[r2SCAN] (01-12)-oriented Al4CuInS8 surface (space group No. 160) (remark: may be polar): surface energy = 0.43 J/m2
[linear response in r²SCAN] Al3LiSc4 (space group No. 229), spin-orbit: if heavy: electron-phonon coupling λ = 0.25
[r²SCAN+rVV10] Cd2Sb2AsI (space group C2/c), (110) surface: surface energy = 0.39 J/m2
[HSE06] Ag5S4Sb (space group No. 9): calculated band gap = 1.51 eV [measured: Ag5S4Sb (stephanite, Cmc21): band gap = 1.6 eV]
[r2SCAN] (11-20)-oriented LuO4Y surface (space group No. 156) (remark: perhaps lowered by a distortion): surface energy = 1.16 J/m2
[HSE06] Bi3Mo2O12Sc (space group No. 15): least vertical distance from the electrons' band to the next, near its edge, in HSE06, up to 5 eV = 0.00 eV
[r2SCAN] Tl2Cu2HfS4 (space group C2/m): lattice thermal conductivity in its best direction at 300 K by the Boltzmann equation in r2SCAN = 1.26 W/(m K)
[r2SCAN] B1 TeYb: density = 8.08 g/cm³, energy above competing phases = -217 meV/atom, cohesive energy = 3.97 eV/atom, states at Fermi level = 0.38 per eV per atom
[Meep, on r²SCAN+U with the gap of HSE06] spinel Fe2O4Zn: wire-grid extinction ratio at 248 nm = 18.7 dB, wire-grid transmittance at 248 nm = 55 %
[strained cells' levels (r²SCAN, without spin-orbit coupling)] Ga4GeSb2Te (space group No. 121), temperature: 600, bands: hse06, carriers: electrons, doping: 19: electrons' deformation potential = 5.3 eV
[r²SCAN+rVV10] Bi3TeTm4 (space group No. 65): volume = 29.2 Å³/atom
[Boltzmann equation in r²SCAN+rVV10] AgMg2GaTe4 (space group I-42m): share of the lattice thermal conductivity that is tunnelling between modes at 300 K by the Boltzmann equation in r2SCAN = 2.88 %, ratio of the lattice thermal conductivity in r2SCAN with dispersion forces at 300 K in the best direction to that in the worst = 1.04, lattice thermal conductivity in r2SCAN with dispersion forces at 300 K in the worst direction = 2.49 W/(m K), mean width of the phonons, as a share of their frequency, in r2SCAN with dispersion forces at 300 K = 1.5 %, mean lattice thermal conductivity at 300 K by the Boltzmann equation in r2SCAN = 2.55 W/(m K)
[r²SCANh] BaGa2O4 (space group No. 173): static dielectric constant = 10.4
[r2SCAN] ScO (space group Pmmn): shear modulus = 59 GPa, Young's modulus = 155 GPa
[Boltzmann equation in r²SCAN] LuO3Rh perovskite: mean width of the phonons, as a share of their frequency, at 300 K by the Boltzmann equation in r2SCAN = 17.42 %
[r2SCAN] CuV (space group No. 11): density = 7.52 g/cm³, energy above competing phases = 59 meV/atom, cohesive energy = 4.22 eV/atom, states at Fermi level = 0.51 per eV per atom
[r²SCAN+rVV10] CuHgISe (space group No. 55): bulk modulus = 36 GPa
[full matrix elements in PBEsol, on HSE06's bands] Al3CuP2Se2 (space group No. 115): hole mobility from full matrix elements = 52 cm²/(V s)
[Boltzmann equation in r²SCAN+U] K2Cu9CdV6O26 (space group Pm): share of the lattice thermal conductivity that is tunnelling between modes at 300 K by the Boltzmann equation in r2SCAN+U = 63.16 %, mean width of the phonons, as a share of their frequency, in r2SCAN+U at 300 K = 7.7 %
[HSE06] BaCu2GeS4 (space group P3121): calculated least direct gap = 2.39 eV [measured: band gap = 2.49 eV (UV-vis diffuse reflectance)]
[r²SCAN, for the best-conducting or the mean polarisation] Hf4C3N (space group R-3m) (remark: above a zero of ε1 at 1.41 eV that is too damped to count): energy of the lowest plasmon for the best-conducting or the mean polarisation = 22.01 eV
[r²SCAN+rVV10] (100)-oriented Co3Ni13 surface (space group No. 229): surface energy = 2.83 J/m2
[r2SCAN] LaGaTeO6 (space group P-31c): formation energy = -2.24 eV/atom
[r²SCAN+rVV10] Cs4MgF6 (space group R-3c): formation energy = -3.21 eV/atom
[r²SCAN+U] Cl6MnNb (space group No. 163): calculated band gap = 0.36 eV
[r2SCAN] Ir2O9Ra3 (space group No. 167): volume = 15.5 Å³/atom
[r²SCAN, with independent particles] GaMg3 (space group No. 221): film's extinction coefficient k at 365 nm = 3.71, film's refractive index n at 365 nm = 0.78
[HSE06] AlAsO3 (space group R-3): calculated least direct gap = 5.70 eV
[the Boltzmann equation for a metal (r²SCAN, scaled by Ziman's formula, with PBEsol's spin-orbit correction)] Te3Ti (space group No. 11): phonon-limited resistivity at 77 K by Ziman's formula in r2SCAN, with any correction for spin-orbit coupling = 20.76 μΩ cm
[r2SCAN] tetragonal InTe2Tl (space group No. 140): volume = 34.1 Å³/atom [measured: volume = 32.28 Å³/atom (diffraction)]
[r²SCAN, from the optical spectrum] Ta5W2 (space group No. 166): plasma energy of the free electrons = 6.49 eV
[PBEsol, with HSE06's band energies] chalcopyrite BeP2Sn: acoustic phonons' share of the holes' resistance, to the nearest 5% = 10 %, momentum relaxation time of holes = 99 fs, hole mobility along c, where the crystal is tetragonal, trigonal or hexagonal = 370 cm²/(V s), hole mobility from full matrix elements, along the best axis = 440 cm²/(V s), size of the Seebeck coefficient with 10¹⁸ holes per cm³, by that model = 380 μV/K, holes' density-of-states mass on HSE06's bands = 0.46 mₑ